Simulation summary

wurtz-stannite AgCd$_2$GaS$_4$, r2SCAN-optimized structure; LC-ωPBE; calculated E$_{gap}$ 7.10 eV [measured: optical gap 2.15 eV (orthorhombic, 300 K)]
B$_4$C (Cm, monoclinic), r2SCAN-optimized structure; G0W0@r²SCAN; calculated E$_{gap}$ 4.06 eV [measured: B4C (R-3m): band gap 2.09 eV (boron carbide, exact stoichiometry not stated; later revised value)]
Cu$_2$SnS$_3$ (Cc, monoclinic); r²SCAN+rVV10, corrected for spin-orbit coupling; calculated E$_{gap}$ 0.00 eV
ZnSb$_2$O$_6$ (P4$_2$/mnm, tetragonal); LDA; calculated E$_{gap}$ 1.06 eV [measured: optical gap 3.38 eV (the weak onset of a forbidden direct transition, at an unstated temperature, from a Tauc plot, on a single crystal)]
BaSn$_2$S$_5$ (Pccn, orthorhombic), using the r2SCAN-rVV10 relaxed structure; G0W0@r²SCAN, plus r²SCAN's shift by spin-orbit coupling; calculated E$_{gap}$ 2.75 eV [measured: BaSn2S5 (orthorhombic): band gap 2.35 eV (single crystal, approximate value)]
scheelite-type CaMoO$_4$ (I4$_1$/a, tetragonal); MS2; calculated E$_{gap}$ 3.68 eV [measured: band gap 4.5 eV (tetragonal scheelite, single crystal, optical absorption)]
K$_2$Sn$_2$S$_5$ (C2/c, monoclinic); HSE06; calculated E$_{gap}$ 2.41 eV [measured: band gap 2.36 eV (monoclinic)]
Hg$_2$SO$_4$ (P2/c, monoclinic); PBE+D3; calculated E$_{gap}$ 2.15 eV
KAg$_2$SbS$_4$ (I-42m, tetragonal); vdW-DF-cx; calculated E$_{gap}$ 0.11 eV
orthorhombic Ba$_2$SiO$_4$, r2SCAN-optimized structure; r²SCANh; calculated E$_{gap}$ 6.24 eV
Cs2TlAgBr6 (Fm-3m); HSE06+D3; calculated E$_{gap}$ 0.00 eV [measured: band gap 0.95 eV]
columbite NiNb$_2$O$_6$; HSE06+D3 (remark: D3 may have made this false); calculated E$_{gap}$ 4.20 eV [measured: band gap 2.2 eV (columbite-type orthorhombic)]